First-principles data

Compound  Symmetry  Case  lab value  Method  Remark  Result
(0 1 0)-oriented WTiSi$_{2}$ surface  #187  d$_{slab}$ = 8.9 Å  -  DFT (LDA)  -  work function 3.81 eV
SrCaSi  Pnma  (001) surface, 9.1 Å film  -  DFT (LDA)  -  computed band gap 0.25 eV
Ag3VO4  C2/c  -  a = 10.188, b = 4.975, c = 10.201 Å (single crystal, 153 K, single-crystal X-ray diffraction, on the paper's own axes)  DFT-PBEsol  -  lattice constant a 9.869 Å; lattice constant b 5.000 Å; lattice constant c 10.04 Å; density 6.497 g/cm³; mean distance to the nearest neighbour 1.900 Å; β of the conventional cell 115.2 °
Al$_{5}$PAs$_{4}$  #119  -  -  PET-MAD-S 1.6 (machine-learned potential)  -  lowest optical phonon at the zone centre (negative if imaginary) 76.37 cm⁻¹
Hg2STe  R3m  -  -  DFT (LDA)  -  density of states within about 0.2 eV of the Fermi level 0.074 states/eV per atom
delafossite CuInO2  R-3m  -  volume 13.60 Å³/atom (diffraction)  DFT-PBEsol  -  volume 13.7 Å³/atom
WMoSe$_{4}$  #9  2D slab, 2-layer  bulk WMoSe4 (alloy, P63/mmc): smallest direct gap 1.56 eV (optical absorption at room temperature)  HSE06@PBE  -  computed smallest direct gap 1.912 eV
CuZnSe$_{2}$  #160  -  -  PET-OMAD-S (machine-learned potential)  without LO-TO splitting  highest zone-center phonon 215 cm-1
AlIn$_{3}$P$_{2}$As$_{2}$  #6  -  -  DFT-PBE  -  mean distance from In to its 4 nearest neighbours 2.614 Å; mean distance from Al to its 4 nearest neighbours 2.482 Å
InScAlN3  P3m1  neutral Al-on-In antisite, 24-atom cell, from the pure elements  -  r2SCAN+rVV10  doubtful: it includes the strain energy of another functional's geometry  formation energy -2.37 eV
MnAlGe (manganese aluminum germanide)  -  (001) thin film, about 12 Å thick, with gallium in place of the outermost aluminum  -  DFT-PBE  -  magnetic moment 0.75 μB/atom
(1 0 0)-oriented BaCuCoAs$_{2}$ surface  #119  d$_{slab}$ = 6.2 Å  -  DFT-PBE  -  surface energy 0.68 J/m2